Computed values

compound & space group & functional & V/N [Å³ per atom] & measured \\
\hline
AlVOs$_2$ & P4/mmm, tetragonal & r²SCAN & 13.5 & - \\
InMnY & P3m1, trigonal & r²SCAN & 22.7 & - \\
PbNi$_4$Lu & F$\bar{4}$3m, cubic & r²SCAN & 14.3 & - \\
InBiS$_3$ & Pnma, orthorhombic & r²SCAN+rVV10 & 23.9 & - \\
AuCsBrCl$_2$ & I4/mmm, tetragonal & HSEsol & 31.7 & - \\
CaCl2 & P42/mnm & PBE & 29.1 & CaCl2 (Pnnm): volume 28.09 Å³/atom (diffraction) \\
Sc2GaAl & Cmcm & r²SCAN & 19.4 & - \\
TlAgOF2 & Pnma & PBE & 15.7 & - \\
MnSiB & Fdd2, orthorhombic & r²SCAN & 9.1 & - \\
WRuLiO$_6$ & P$\bar{3}$1c, trigonal & r²SCAN & 10.2 & - \\
VP2O7 & I212121 & r²SCAN+U & 12.9 & VP2O7 (P21): volume 12.38 Å³/atom (diffraction) \\
PbGe$_7$Te$_8$ & R3m, rhombohedral & r²SCAN+rVV10 & 28.1 & - \\
Cd$_2$HgAuCa$_4$ & P4/mmm, tetragonal & r²SCAN & 26.3 & - \\
Cs4As2O7 & Cm & PBE & 25.9 & - \\
NaGe$_2$N$_3$ & C2/c, monoclinic & r²SCAN & 12.4 & - \\
Ti$_2$LuKO$_6$ & R3, rhombohedral & r²SCAN+U & 12.4 & - \\
Li3ZnH5 & I4/mcm & r²SCAN & 9.1 & - \\
SnMgK & P4/nmm, tetragonal & PBE & 34.0 & - \\
Cs2Cr3ThO12 & R32 & PBEsol & 20.0 & - \\
Be$_3$Cr$_2$B & P6$_3$/mmc, hexagonal & r²SCAN & 8.2 & - \\
Mn$_3$Co$_2$F$_{10}$ & C2/m, monoclinic & PBE+U & 13.7 & - \\
C$_2$H$_6$O$_2$Se & P$\bar{1}$, triclinic & r²SCAN+D4 & 9.7 & - \\
Au$_2$Li & Fd$\bar{3}$m, cubic & r²SCAN & 19.2 & - \\
Au$_2$PbS$_2$ & I4$_1$/amd, tetragonal & optB86b-vdW & 23.7 & - \\
kappa-phase Mo$_4$Hf$_9$Ge & - & r²SCAN & 20.1 & - \\
Be$_2$Fe$_5$P & I4/mmm, tetragonal & r²SCAN & 10.5 & - \\
Eu3SnI8 & R-3m & r²SCAN+rVV10 & 42.8 & - \\
RuP$_3$ & P$\bar{1}$, triclinic & r²SCAN & 15.3 & - \\
CsNiCrBr6 & F-43m & r²SCAN+U & 30.4 & - \\
Ta$_2$Fe$_2$Mn$_3$O$_{12}$ & P1, triclinic & r²SCAN & 11.2 & - \\
BiTlCs$_2$F$_6$ & P$\bar{3}$m1, trigonal & r²SCAN & 27.2 & BiTlCs2F6 (Fm-3m): volume 23.01 Å³/atom (diffraction) \\
MoVCrO$_7$ & P$\bar{1}$, triclinic & r²SCAN+U & 14.0 & volume 13.93 Å³/atom (293 K, diffraction) \\